Simulation summary

PBEsol run on GeSi5 (Imm2, #44), (100)-oriented surface, 5.8 Å film, hydrogen-capped finished: E_vac − E_VBM = 4.78 eV
PET-MAD-S 1.6 (machine-learned potential) run on Li2Sn5 (P4/mbm, #127), Li-site Ga (GaLi), 1 in 8 finished: substitution energy = 1.31 eV
HSE06+D3(BJ) run on silicon carbide (I-4m2, #119), under +1% of biaxial strain in the (001) plane finished: calculated maximum gap around the Fermi energy = 2.060 eV, calculated energy gap between occupied and unoccupied states = 2.060 eV [measured: unstrained SiC (6H): band gap 3.02 eV (below 5 K)]
HSE06 run on half-Heusler LuNiSb, (110)-oriented surface, 4.4 Å film finished: calculated minimum direct band gap = 0.625 eV
PBE run on GeSiTi (C2/c, #15), (001)-oriented surface, 4.4 Å film finished: surface formation energy = 1.53 J/m²
PBE run on wurtzite InN (P63mc), (11-20) surface, 7.1 Å film finished: calculated minimum direct band gap = 0.699 eV [measured: bulk InN (P63mc): band gap 0.7 eV (300 K, direct)]
SevenNet-l3i5 (machine-learned potential) run on Al2Ga (C2/m, #12), (100)-oriented surface, 21.1 Å film finished: surface formation energy = 0.41 J/m²
LDA run on Hg5Se4Te (I-4m2), (100) surface, 4.4 Å film finished: E_vac − E_VBM = 5.35 eV
BLYP run on Ba2CaO12SrTi4 (I4/mmm, #139) (remark: doubtful: the cell and its end members may not have kept one structure) finished: energy relative to the composition-weighted average of BaSrTi2O6 and BaCaTi2O6 in their P4/mmm forms = 1.071 meV/atom
PBE+D3(BJ) run on NbSe4W (Cm, #8) finished: formation energy from the elements = -0.71 eV per atom
PBEsol run on O8SiTi3 (P-4m2, #115) finished: density ρ = 1.857 g/cc, mean distance to the closest neighbouring atom = 1.728 angstrom, unit cell dimension a = 5.734 angstrom, unit-cell edge length c = 8.149 angstrom, mean Si–neighbor distance (4 nearest neighbors) = 1.632 angstrom, mean Ti–neighbor distance (4 nearest neighbors) = 1.802 angstrom
r2SCAN+D4 run on Sb2Se3 (Pnma) finished: V/N = 28.1 A^3/atom [measured: volume 27.09 Å³/atom (diffraction)]
r2SCAN run on Sn2GeSi (P3m1), neutral Ge-on-Si antisite (next to 1 Ge and 3 Sn), 32-atom cell finished: mean radial displacement of the defect's first coordination shell (positive outward) = 0.033 angstrom, largest displacement magnitude among host-lattice atoms = 0.041 angstrom
rev-vdW-DF2 run on MoSe2Te2W (P-6m2, #187), neutral native W interstitial (W_i), 24-atom cell finished: largest displacement magnitude among host-lattice atoms = 1.183 angstrom
rev-vdW-DF2 run on copper(II) oxide (P42/mmc, #131), (101)-oriented surface, 5.0 Å film finished: work function φ = 5.87 eV [measured: CuO (C2/c): work function 5.34 eV (photoemission)]
PBE run on zinc-blende GeSi finished: GH = 56.44 GPa, E_VRH = 135.1 GPa, single-crystal elastic constant C11 = 131.2 GPa, single-crystal elastic constant C12 = 45.57 GPa, single-crystal elastic constant C44 = 67.91 GPa, Poisson's ratio νH in the Hill approximation = 0.196
r2SCANh run on Ge2SiSn (P1, #1), neutral antisite Sn on the Ge sublattice (SnGe) (site 2 of 4), 32-atom cell (remark: doubtful: the step to a band edge, which was taken from another method's bands, may not hold here) finished: calculated maximum gap around the Fermi energy = 0.451 eV, calculated energy gap between occupied and unoccupied states = 0.451 eV
PBEsol+D3(BJ) run on H2CdO2 (P-3m1), sheet, 3 layers finished: E_vac − E_VBM = 4.19 eV
PET-OMat-S (machine-learned potential) run on L21 Co2MnSi, (110)-oriented surface, 3.9 Å film finished: surface formation energy = 2.17 J/m²
PET-OMAD-S (machine-learned potential) run on In3Ga3S3TeSe2, sheet (remark: doubtful: the cell and its end members may not have kept one structure) finished: mixing energy relative to isostructural InGaSSe and InGaSTe sheets = -3.071 meV/atom
PET-OMat-S (machine-learned potential) run on half-Heusler MnPtSb, Sb-site Ge (GeSb), 1 in 8 finished: substitution energy = 0.20 eV
PBEsol run on GeSi9 (R3m, #160), neutral Si monovacancy (VSi) (site 6 of 9), 40-atom cell finished: mean radial displacement of the defect's first coordination shell (positive outward) = -0.348 angstrom, largest displacement magnitude among host-lattice atoms = 0.742 angstrom
SCAN run on cadmium telluride, (110)-oriented surface, 11.7 Å film (remark: doubtful: it includes the strain energy of another functional's geometry) finished: surface formation energy = 0.27 J/m²
r2SCAN+D3(BJ)-ATM run on GeO8Si2Ti (C2, #5) (remark: doubtful) finished: average electron effective mass = 5.92 m_e